First-principles data

Calculations on ordered ZnS0.25Se0.375Te0.375 in Pm, #6 with PBE0@PBE yield a theoretical lowest direct band-gap energy E_dir of 2.038 eV.
With r2SCAN, we obtain for dhcp Al in P6_3/mmc, #194 (at 3 GPa) an average volume per atom of 15.4 Å^3/atom. In experiments on Al (Fm-3m) at ambient pressure, the volume is 16.41 Å³/atom (diffraction).
Calculations on hcp Cu in P6_3/mmc, #194 (+3% [11-20] uniaxial strain) with EAM (force field) (remark: without LO-TO splitting) yield an ω_max(Γ) of 255 cm⁻¹.
With r2SCAN, we obtain for Br3Cd2Ge2N3 in R3, #146 a calculated density of 5.907 g/cm^3, an average nearest-neighbour interatomic distance of 2.202 Å, a lattice constant a of 5.762 Å, a unit-cell parameter c of 19.12 Å and a mean distance between the bromine site and the 2 closest atoms of 2.658 Å.
Calculations on ordered WS0.5Se1.5 in P3m1, #156 with SevenNet-l3i5+D3(BJ) (machine-learned potential) yield an average volume per atom of 19.3 Å^3/atom.
With SevenNet-0 (machine-learned potential), we obtain for K2Sn2Si2O7 in P-3m1 an average volume per atom of 16.5 Å^3/atom.
With PBEsol, we obtain for Cr3NiSb4 in P-3m1, #164 an average volume per atom of 18.7 Å^3/atom.
With PBEsol, we obtain for HfMo3N6W2 in P-3m1, #164 ((11-20)-plane biaxial strain: +1.5%) a lattice constant a of 2.885 Å, a unit-cell parameter c of 17.41 Å, a calculated density of 12.31 g/cm^3, an average nearest-neighbour interatomic distance of 2.182 Å, a min. N–1NN distance of 2.166 Å and a maximum first-shell bond length around nitrogen of 2.271 Å.
With PBE, we obtain for DyMn3P3 in Pnma an average volume per atom of 16.0 Å^3/atom.
With SevenNet-0 (machine-learned potential), we obtain for Hf2KO6Y in P4/mmm, #123 a B0 of 170 GPa.
Calculations on PdSe2 in Pbca, #61 with rev-vdW-DF2 yield an average DOS within approximately ±0.4 eV of the Fermi level of 0.574 states/eV per atom and an E − E_pyrite of -0.140 meV/atom.
Calculations on HfMoCN in R3m (on the lattice of TiMoCN) with PBE yield an average nearest-neighbour interatomic distance of 2.136 Å and a mean distance between the hafnium site and the 6 closest atoms of 2.177 Å.
With PBEsol, we obtain for Au2Th in P6/mmm, #191 (at 3 GPa) an average volume per atom of 21.4 Å^3/atom. In the lab, Au2Th (P6/mmm) at ambient pressure shows a volume of 22.06 Å³/atom (diffraction).
Calculations on B2 AlRh in Pm-3m, #221 with PBEsol yield an average volume per atom of 13.1 Å^3/atom.
Calculations on α-Sn in Fd-3m, #227 with PBE yield an average volume per atom of 36.8 Å^3/atom. In experiments on it, the volume is 34.19 Å³/atom (diffraction).
Calculations on ordered InP0.5Sb0.5 in P-4m2, #115 with PBE yield an elastic stiffness c44 of 29.81 GPa, a Hill-averaged Poisson ratio of 0.280, a Vickers hardness HV from an empirical formula of 3.566 GPa, a polycrystalline P-wave velocity of 3.898 km s⁻¹, a speed of sound (shear waves, polycrystal) of 2.155 km s⁻¹ and a θD from the mean sound velocity of 227.0 K.
Calculations on Hf3N6Ti2Zr in Pm, #6 with PET-OMAD-S (machine-learned potential) yield an average volume per atom of 10.8 Å^3/atom.
Calculations on Sb2STe2 in C2/m (+1.5% shear strain between [010] and [100]) with PBE+D3(BJ) yield an E(ε) − E(0) of 0.452 meV/atom and a shear stress τ of 0.330 GPa.
Calculations on fcc Pd with rSCAN yield an average DOS within approximately ±0.2 eV of the Fermi level of 2.065 states/eV per atom and a Fermi velocity averaged over the Fermi surface of 2.924 10⁵ m/s.
With r2SCAN, we obtain for ordered AlSe0.25S0.75 in Pm, #6 (remark: doubtful: it includes the strain energy of another functional's geometry) a formation enthalpy of -0.93 eV atom⁻¹.
Calculations on AlFe3GeMo3 in Pm, #6 with PBEsol (remark: doubtful: it includes the strain energy of another functional's geometry) yield a formation enthalpy of 0.01 eV atom⁻¹.
With PET-MAD-S 1.6 (machine-learned potential), we obtain for C3HfV4 in P6_3/mmc, #194 (remark: without LO-TO splitting) an ω_max(Γ) of 698 cm⁻¹.
With PBE+U, we obtain for AgCrO4Pd2 in C2/c, #15 a max. atomic spin moment ms of 1.940 Bohr magnetons.
With GW (G0W0@PBE), we obtain for cubic O3SnSr in Pm-3m, #221 (at 3 GPa) a theoretical band gap Eg of 2.70 eV. Measurements on O3SnSr (perovskite, Pnma) at ambient pressure find an optical gap of 4.06 eV.